Calculated properties

| Formula | Symmetry | Method | Volume [Å³/atom] | experiment |
|---|---|---|---|---|
| SiHTe | No. 172 | r2SCAN meta-GGA | 32.4 | - |
| strontium monoxide | No. 194 | r2SCAN meta-GGA | 20.3 | SrO (Fm-3m): volume 14.99 Å³/atom (diffraction) |
| KZnAs | P-6m2 | HSEsol | 26.0 | KZnAs (P63/mmc): volume 26.43 Å³/atom (diffraction) |
| Ca₅As₂Te | No. 140 | DFT (PBE) | 28.8 | - |
| FeTaO4 | P2/c | r2SCAN meta-GGA | 10.9 | - |
| AgMo2F14 | P-1 | r²SCAN+U | 13.7 | - |
| CrBaK₂Cl₆ | No. 2 | r²SCAN+rVV10 | 27.6 | - |
| Li3BaCd | Fmm2 | r2SCAN meta-GGA | 28.3 | - |
| CsAgZnF5 | C2/c | r2SCAN meta-GGA | 16.6 | - |
| Mo₇Co₅N₁₂ | No. 162 | r2SCAN meta-GGA | 9.7 | - |
| rhodium(III) oxide hydroxide | No. 160 | r²SCAN+D4 | 9.2 | - |
| La2Cu2I | P63/mmc | DFT (PBE) | 27.9 | - |
| BaPr2PdO5 | P4/mbm | DFT (PBE) | 15.7 | volume 15.03 Å³/atom (diffraction) |
| InSrLiAs₂ | No. 156 | r2SCAN meta-GGA | 25.0 | - |
| NiLiN | No. 187 | r2SCAN meta-GGA | 12.7 | - |
| RbAlSb2 | Cm | r²SCAN+rVV10 | 36.4 | - |